Comparing methods with experiment: lattice thermal conductivity at 300 K

α-LiIO3
- calculated, DFT-r2SCAN: 2.239 W/(m K)
- calculated, Boltzmann equation in the hybrid HSE06, by the Boltzmann equation in HSE06: 1.77 W/(m K)
- calculated, DFT-PBEsol: 2.461 W/(m K)
- lab: 0.65 W/(m K) (thermal conductivity, along c, 300 K)
- lab: 1.27 W/(m K) (thermal conductivity, α, single crystal, in the basal plane)

monoclinic Ga2O3
- calculated, PET-OMAD-S (machine-learned potential): 15.56 W/(m K)
- calculated, DFT-r2SCAN: 17.92 W/(m K)
- calculated, DFT-PBEsol: 16.4 W/(m K)
- lab: 21 W/(m K) (thermal conductivity, β)
- lab: 0.2 W/(cm K), or 20 W/(m K) (thermal conductivity, β)

forsterite (Mg2SiO4)
- calculated, DFT-r2SCAN: 11 W/(m K)
- calculated, Boltzmann equation in r²SCAN+rVV10: 11.9 W/(m K)
- calculated, Boltzmann equation in r²SCAN+U: 10.9 W/(m K)
- lab: 3.3 W/(m K) (thermal conductivity, forsterite, ceramic)
- lab: 5.12 W/(m K) (thermal conductivity, forsterite)
- lab: 5.03 W/(m K) (thermal conductivity, forsterite, 293 K)

kesterite-type Cu2ZnGeTe4
- calculated, DFT-r2SCAN: 9.48 W/(m K)
- calculated, r²SCAN+rVV10: 10 W/(m K)
- calculated, DFT-PBEsol: 10.44 W/(m K)
- lab: 3.8 W/(m K) (thermal conductivity, 295 K, less the electrons' part, lattice part)

AgGaS2 (I-42d)
- calculated, Boltzmann equation in PET-MAD, on a structure that the potential relaxed and DFT didn't, by the Boltzmann equation in a learned potential: 0.91 W/(m K)
- lab: 0.015 W/(cm K), or 1.5 W/(m K) (thermal conductivity, chalcopyrite)